formula	symmetry	system	theory	remark	result	experimental value
AgAlSTe	I212121	on the lattice of AgGaSTe	PBEsol	-	calculated electronic band gap 0.92 eV	-
silver(I) telluride (Ag₂Te)	P6₃/mmc	-	PBEsol	-	volume 24.2 Å³ per atom	Ag2Te (P21/c): volume 22.61 Å³/atom (diffraction)
Sc₂GeS	R3̄m	-	MS-B86bl	-	calculated electronic band gap 0.00 eV	-
Cs₂NaP	P6₃/mmc	-	AM05	-	formation enthalpy -0.35 eV atom⁻¹	-
Zr₂InN MAX phase	-	(0001) biaxial strain, ε = +1.5%	LDA	-	volume 16.9 Å³ per atom	-
B20 PtAl	-	+1.2% uniaxial strain parallel to [111]	MEAM (force field)	-	volume 14.5 Å³ per atom	-
Sc₃Si	Pm3̄m	-	TPSS	-	formation enthalpy -0.37 eV atom⁻¹	-
TaSiSb	P4/nmm	-	r²SCAN	-	volume 18.2 Å³ per atom	-
Fe3Co2Ni	P2/m	-	PBEsol	-	DOS near E_F (about ±0.4 eV) 0.971 states/eV per atom; spin polarisation near the Fermi level -60.16 %; maximum local spin moment 2.694 μ_B	-
HfRuFe₄	F4̄3m	-	HSE06	-	wavenumber of the lowest-lying optical phonon at the Brillouin zone centre (negative if imaginary) 143.8 cm⁻¹	-
Al₆PAs₅	C222	-	r²SCAN	without LO-TO splitting	highest phonon wavenumber at q = 0 (without LO–TO splitting) 424 cm⁻¹	-
distrontium cuprate (Sr₂CuO₃)	Immm	under biaxial strain of +2% in the (010) plane, other dimensions fixed	PET-OMAD-S (machine-learned potential)	without LO-TO splitting	highest phonon wavenumber at q = 0 (without LO–TO splitting) 521 cm⁻¹	-